Simulation summary

MACE-MPA-0 (machine-learned potential) run on HfGeW2Si2 [#38] finished: lowest optical phonon at the zone centre (negative if imaginary) = -98.16 cm⁻¹
PBEsol+DMFT run on RhPt5Cu4 [#123] finished: largest lasting moment of a d shell in the paramagnet = 0.302 μB, largest instantaneous moment of a d shell = 1.278 μB, mass enhancement of the quasiparticles = 1.076
DFT-PBEsol run on Ca2Au2Cu3 [#12], under uniaxial strain of +2.4% in the [001] direction finished: density of states within about 0.2 eV of the Fermi level = 0.319 states/eV per atom, energy relative to the unstrained cell = 2.039 meV/atom, uniaxial stress, positive in tension = 1.500 GPa
DFT (LDA) run on inverse spinel Mg2TiO4 [#74], +3% (010) biaxial strain finished: calculated band gap = 2.29 eV
hybrid DFT (HSE06) run on W2CrMn [#225] (remark: doubtful: a missing or small moment may come from starting with too little spin, or none) finished: elastic constant C44 = 157.1 GPa
WC run on orthorhombic tridymite (SiO2) [#20], under uniaxial strain of +2% in the [100] direction, other dimensions fixed finished: calculated band gap = 6.08 eV [experiment: unstrained SiO2 (phase not stated): band gap = 9.0 eV (indirect)]
HLE16 run on CsInVCl6 [#149], magnetic configuration: parallel finished: magnetic moment = 0.33 μB/atom
hybrid DFT (HSE06) run on Ga4NPAs2 [#115] finished: calculated band gap = 0.80 eV
DFT-PBEsol run on Zr4SnC2Se [#187] finished: formation energy = -1.11 eV/atom
DFT (LDA) run on BaCaPCl [#160] finished: calculated band gap = 1.21 eV
DFT (r2SCAN) run on SrGeTe2 [#123] (remark: doubtful: the result may have an error that comes from the set-up or the analysis) finished: electron effective mass = 0.13 m_e
HSE06+D3 run on PS3F [#7] finished: electron effective mass = 1.71 m_e
HLE16 run on H3CdSBr3 [P1], on the lattice of H3CdSI3 finished: calculated band gap = 3.74 eV
DFT-PBEsol run on UAs2 [#62], +3.6% (100) biaxial strain finished: volume = 21.1 Å³/atom [experiment: unstrained UAs2 (P4/nmm): volume = 21.15 Å³/atom (diffraction)]
hybrid DFT (HSE06) run on Hf2Ti2IrCu [#123] finished: lowest optical phonon at the zone centre (negative if imaginary) = 75.90 cm⁻¹
WC run on monoclinic BaBiO3 [#12], under uniaxial strain of +1.5% in the [001] direction finished: calculated band gap = 0.00 eV
DFT (r2SCAN) run on L21 VCo2Si finished: bulk modulus = 241 GPa
PBEsol+DMFT run on HfZrV2Se8 [#10], under an applied pressure of 4 GPa finished: largest lasting moment of a d shell in the paramagnet = 0.859 μB, largest instantaneous moment of a d shell = 1.984 μB, mass enhancement of the quasiparticles = 1.757
MACE-MPA-0 (machine-learned potential) run on TiCu4Cd [F-43m], on the lattice of ZrCu4Cd finished: longitudinal speed of sound in a polycrystal = 4.223 km/s, transverse speed of sound in a polycrystal = 2.320 km/s, elastic Debye temperature = 314.6 K
PBEsol+D3(BJ) run on InS [#58], under uniaxial strain of +1.5% in the [001] direction finished: hole mass (harmonic mean over directions) = 0.653 m_e
DFT-PBEsol run on InTiTe2 [#123] finished: formation energy = -0.25 eV/atom
RPA@PBEsol run on VNi [Pm-3m] (remark: doubtful: it includes the strain energy of another functional's geometry) finished: formation energy = -0.02 eV/atom
DFT (r2SCAN) run on V7Cr [#139] finished: volume = 13.0 Å³/atom
mBEEF run on RbPrS2 [#166] finished: largest spin moment on one atom = 1.926 μB
PET-OMAD-S (machine-learned potential) run on Ta3WS6 [R3] finished: elastic constant C44 = 134.3 GPa, Poisson's ratio (Hill average) = 0.271, longitudinal speed of sound in a polycrystal = 5.373 km/s, transverse speed of sound in a polycrystal = 3.012 km/s, elastic Debye temperature = 388.2 K
hybrid DFT (HSE06) run on Hg2Be3Se3Te2 [Cm], +2% uniaxial strain along [010] finished: volume = 23.7 Å³/atom
r2SCAN-L run on InLaPd2 [#166] finished: density of states within about 0.2 eV of the Fermi level = 0.546 states/eV per atom, mean Fermi velocity = 5.671 10⁵ m/s
revPBE0 run on SiH4 [#217], -2.4% (111) biaxial strain finished: calculated band gap = 9.02 eV
DFT (LDA) run on Mg2Ge [Pnma] finished: volume = 19.5 Å³/atom
hybrid DFT (HSE06) run on TlGaF6 [#148] finished: electron effective mass = 0.54 m_e
PBE0 run on MgCd2HgS4 [#156] finished: calculated smallest direct gap = 2.467 eV
DFT-PBEsol run on AgCdGaTe3 [Cm], Cm order with 57% unlike pairs (remark: doubtful: it relaxed to a cell whose proportions differ from the given one's by over 8%) finished: volume = 31.2 Å³/atom